Compound; Space group; Theory; Remark; Volume per atom [A^3/atom]; experiment
Ga2AlP3; No. 9; MACE-MPA-0 (machine-learned potential); -; 21.0; -
ordered SnS0.5Te0.5; No. 8; PET-OMat-S (machine-learned potential); -; 29.1; -
Si2N2O; Cmc21; GGA-PBE; -; 12.2; volume 11.81 Å³/atom (diffraction)
La3Ag2Au2Sn4; No. 44; PET-MAD-S 1.6 (machine-learned potential); -; 25.2; -
IrPtGe2; No. 31; DFT-LDA; -; 15.4; -
Zn3CdSSeTe2; Pmm2; Stillinger-Weber (force field); -; 26.1; -
rhombohedral CrCl3; -; vdW-DF-cx; -; 21.6; CrCl3 (P3212): volume 22.60 Å³/atom (diffraction)
SnGe3Se2Te2; No. 8; GGA-PBEsol; -; 25.2; -
Y2TaNbO8; No. 5; MACE-MPA-0+D3(BJ) (machine-learned potential); -; 12.5; -
OsSb2; Pnnm; SevenNet-0 (machine-learned potential); -; 22.3; volume 21.24 Å³/atom (298 K, diffraction)
AuInSn; R-3m; SevenNet-l3i5 (machine-learned potential); -; 25.5; -
ordered LiBr0.75Cl0.25; No. 221; PET-OMat-S+D3(BJ) (machine-learned potential); -; 18.6; -
Pt4SeS7; P3m1; r2SCAN+D3(BJ); -; 18.8; -
rock salt GaN; No. 225; GGA-PBEsol; -; 9.4; GaN (P63mc): volume 11.52 Å³/atom (diffraction)
AlGa2As3; Cm; SevenNet-0+D3(BJ) (machine-learned potential); -; 22.9; -
Hf2N2Se; No. 164; r²SCAN; -; 14.9; -
ordered Mg0.5Cd0.5Se; No. 156; GGA-PBE; -; 28.4; -
Pb2FeTaO6; No. 123; r²SCAN; "not the ground state; doubtful"; 12.8; -
Mg2SnZnO4; No. 123; MACE-MPA-0 (machine-learned potential); -; 11.8; -
LiSrAl3P4; No. 215; GGA-PBEsol; -; 22.2; -
NbVN2; No. 174; GGA-PBEsol; -; 10.3; -
trigonal Te; -; r²SCAN; -; 36.1; volume 33.94 Å³/atom (diffraction)
Hf3ZrSe3STe4; Cm; PBE+D3(BJ); -; 26.4; -
CrTaO4; Cmmm; PET-OMat-S (machine-learned potential); -; 11.3; -
In2GaAl2P5; No. 160; GGA-PBEsol; -; 22.3; -
Ti4PdPt3Si4; P-43m; rSCAN; -; 16.8; -
antifluorite Na2Se; -; r2SCAN+D3(BJ); -; 25.3; volume 26.31 Å³/atom (diffraction)
β-Sn; I41/amd; PET-OMAD-S (machine-learned potential); -; 26.8; volume 27.05 Å³/atom (diffraction)
BeZn3S3Se; No. 8; SevenNet-l3i5 (machine-learned potential); -; 19.7; -
TaNb2P3; Cc; GGA-PBEsol; -; 15.5; -
TiSi; No. 65; GGA-PBE; -; 14.6; -
In6SbAs4P; No. 8; GFN1-xTB (tight binding); -; 28.7; -